First-principles data

Compound & Symmetry & Case & Functional & Remark & Top optical phonon [cm-1] & experiment \\
\hline
C5H9NO3S & P1, #1 & at 3 GPa & r²SCAN+D3(BJ) & without LO-TO splitting & 3454 & C5H9NO3S (P1) at ambient pressure: highest zone-centre phonon = 3390 cm⁻¹ (FTIR) \\
Mg2Cd2SSe3 & P3m1 & - & PBEsol & without LO-TO splitting & 351 & - \\
Pb1 S3 Sn2 & P-3m1, #164 & - & vdW-DF2 & without LO-TO splitting & 220 & - \\
H1 I2 K1 & R-3m, #166 & - & BEEF-vdW & without LO-TO splitting & 637 & - \\
As1 Be2 N3 & Cmc2_1, #36 & - & PET-OMat-S (machine-learned potential) & without LO-TO splitting & 798 & - \\
C4 F6 & R-3m, #166 & +2% (0001) biaxial strain & HSE06+D3 & without LO-TO splitting & 2441 & - \\
C2H5Cl & P2_1/c, #14 & at 1 GPa & r²SCAN+D3(BJ) & without LO-TO splitting & 3180 & - \\
Be1 Mn3 Te4 & P-4m2, #115 & - & SevenNet-0 (machine-learned potential) & not the ground state; without LO-TO splitting & 415 & - \\
Al1 Ir1 Lu1 & P-62m, #189 & - & PBEsol & without LO-TO splitting & 334 & - \\
Pr2SeH4 & R-3m & - & MACE-MPA-0 (machine-learned potential) & without LO-TO splitting & 1107 & - \\
TlIn4I5 & R-3m & - & WC & without LO-TO splitting & 105 & - \\
Al3 Ga3 In1 Sb7 & R3m, #160 & - & PET-OMAD-S (machine-learned potential) & without LO-TO splitting & 323 & - \\